First-principles data

| compound | symmetry | system | experiment | theory | remark | result |
|---|---|---|---|---|---|---|
| tetragonal Li2KRbSe2 | #99 | +3% equibiaxial strain in (110) | - | r2SCAN | - | computed lowest direct bandgap 2.804 eV |
| Mg2CdZn3O6 | P3m1 | -1.6% biaxial strain in the (10-10) plane | - | HSE06 | - | computed lowest direct bandgap 3.060 eV |
| AgAlO2 | Pna21 | +2.4% shear strain between [001] and [010] | - | PBEsol | - | computed lowest direct bandgap 0.960 eV |
| 1T-HfSe2 | - | +0.8% uniaxial strain parallel to [1-100] | unstrained HfSe2 (1T, P-3m1): smallest direct gap = 2.02 eV (reflectivity) | HSE06+D3 | - | computed lowest direct bandgap 2.178 eV; strain energy 0.532 meV/atom; σ (uniaxial, tension positive) 0.902 GPa |
| rhombohedral Sr2BN2I | #166 | - | - | M05 | - | computed lowest direct bandgap 5.341 eV |
| tetragonal Al2GaScN4 | #111 | -4.5% [001] uniaxial strain, lateral dimensions fixed | - | DD-r2SCANH | - | computed lowest direct bandgap 5.300 eV |
| γ-Ge3N4 | - | +3% [111] uniaxial strain, lateral dimensions fixed | - | MN15 | - | computed lowest direct bandgap 5.013 eV |
| In3Al4P4As3 | R3m | - | - | HSE06 | - | computed lowest direct bandgap 1.499 eV |
| orthorhombic Si2CN4 | #41 | [001]–[100] shear strain: +0.75% | - | GFN1-xTB (tight binding) | - | computed lowest direct bandgap 4.053 eV |
| Zn2Hg2SeTe3 | P3m1 | - | - | HSE06 | - | computed lowest direct bandgap 0.377 eV |
| trigonal ZrLiRbF6 | #149 | keeping the RbLiTiF6 lattice | - | GW (G₀W₀@PBEsol) | - | computed lowest direct bandgap 11.10 eV |
| RbY2InS4 | P-6m2 | -2% biaxial strain in the (11-20) plane | - | mBJ | - | computed lowest direct bandgap 2.516 eV |
| CsNaCd2Sb2 | P-3m1 | - | - | r2SCAN | doubtful: the gap is so narrow that the bands may be crossed or inverted | computed lowest direct bandgap 0.087 eV |
| rhombohedral ZnGaInO4 | #160 | - | ZnGaInO4 (R-3m): band gap = 3.27 eV (powder, optical gap) | DSH | - | computed lowest direct bandgap 4.109 eV |
| monoclinic Sc3Ag2LiO6 | #12 | - | - | DSH | - | computed lowest direct bandgap 4.908 eV |
| trigonal RhNaKRbH6 | #156 | - | - | TASK | - | computed lowest direct bandgap 4.296 eV |
| tetragonal NaHS | #87 | +1.2% equibiaxial strain in (001) | - | PBEsol+D3 | - | computed lowest direct bandgap 2.914 eV |
| orthorhombic Cu2SiS3 | #36 | -2% uniaxial strain parallel to [100] | unstrained Cu2SiS3 (Cc): band gap = 2.56 eV (powder) | r2SCAN+rVV10 | - | computed lowest direct bandgap 1.690 eV |
| orthorhombic ZrGeO4 | #65 | -0.75% equibiaxial strain in (010) | - | mBEEF | - | computed lowest direct bandgap 2.119 eV |
| tetragonal Ga3YN4 | #121 | - | - | HSE06 | - | computed lowest direct bandgap 3.229 eV |
| monoclinic TiIn2F6 | #12 | - | - | TPSSh | - | computed lowest direct bandgap 2.192 eV |
| tetragonal Cu2SrO2 | #141 | +0.8% uniaxial strain parallel to [110] | unstrained Cu2SrO2 (I41/amd): band gap = 3.3 eV | PBEsol | - | computed lowest direct bandgap 1.700 eV |
| orthorhombic Hg2PbZnSeTe3 | #25 | - | - | HSE06 | - | computed lowest direct bandgap 0.966 eV |
| monoclinic MgSnPb2Se4 | #6 | - | - | PBE0 | - | computed lowest direct bandgap 2.559 eV |
| monoclinic MgGeP2O8 | #12 | +2% [001] uniaxial strain, lateral dimensions fixed | - | HSE06 | - | computed lowest direct bandgap 5.633 eV |
| orthorhombic AlInB2P4 | #25 | at 10 GPa | - | r2SCANh | - | computed lowest direct bandgap 1.012 eV |
| trigonal CdZnSrF6 | #149 | -1% equibiaxial strain in (0001) | - | HSE06 | - | computed lowest direct bandgap 6.754 eV; strain energy 0.842 meV/atom; direction-averaged in-plane stress σip (positive for tension) -0.865 GPa |
| LaHfNbO6 | P-31c | +1% biaxial strain in the (0001) plane, other dimensions held | - | HSE06 | - | computed lowest direct bandgap 5.346 eV |
| tetragonal GaIn2P2As | #119 | -1.5% equibiaxial strain in (001) | - | r2SCAN50 | - | computed lowest direct bandgap 3.490 eV |
| monoclinic PbSi3Ge4 | #6 | - | - | HSEsol | - | computed lowest direct bandgap 0.690 eV |
| zinc-blende CdS | - | +1.6% uniaxial strain parallel to [111] | unstrained CdS (sphalerite, F-43m): band gap = 2.4 eV | r2SCAN+D4 | - | computed lowest direct bandgap 1.496 eV |
| cubic TiCa2GeO6 | #225 | - | - | HSE06 | - | computed lowest direct bandgap 4.542 eV; orientationally averaged effective hole mass (harmonic average) 1.040 m_e |